Simulation summary

| compound | space group | system | functional | result | expt. |
|---|---|---|---|---|---|
| NaBeH<sub>3</sub> perovskite | - | - | r²SCAN | density 1.58 g/cm³; cohesive energy 2.49 eV/atom | - |
| hexagonal YRu<sub>3</sub>B<sub>2</sub> | P6/mmm, hexagonal | treated as non-magnetic | r²SCAN | density 8.76 g/cm³; cohesive energy 6.40 eV/atom; states at Fermi level 0.60 per eV per atom | - |
| rhombohedral Ag<sub>3</sub>AsSe<sub>3</sub> | R3c, rhombohedral | - | r²SCAN | net magnetic moment 0.00 μB per atom | - |
| monoclinic NaH<sub>2</sub>AsO<sub>4</sub> | Cc, monoclinic | - | r²SCAN+rVV10 | net magnetic moment 0.00 μB per atom | - |
| hexagonal Y<sub>5</sub>Sn<sub>3</sub> | P6<sub>3</sub>/mcm, hexagonal | - | GGA-PBE | net magnetic moment 0.00 μB per atom | - |
| fluorite PaO<sub>2</sub> | - | - | GGA-PBE | formation energy -3.55 eV per atom | - |
| hexagonal HfOsBe | P-62m, hexagonal | - | r²SCAN | formation energy -0.27 eV per atom | - |
| hexagonal Mg<sub>3</sub>BN<sub>3</sub> | - | - | GGA-PBEsol | volume 12.4 Å³ per atom | volume 12.46 Å³/atom (diffraction) |
| hexagonal Hg<sub>3</sub>AsSe<sub>4</sub>Br | P6<sub>3</sub>mc, hexagonal | - | HSEsol | volume 27.3 Å³ per atom | - |
| monoclinic FeTaSe<sub>3</sub> | P2<sub>1</sub>/m, monoclinic | - | r²SCAN+rVV10 | volume 22.0 Å³ per atom | - |
| trigonal NaVWCl<sub>6</sub> | P-31c, trigonal | - | r²SCAN+U+rVV10 | volume 24.1 Å³ per atom | - |
| rhombohedral ordered Sr<sub>0.5</sub>Ca<sub>0.5</sub>Se | R-3m, rhombohedral | - | r²SCAN | computed least direct gap 3.32 eV | - |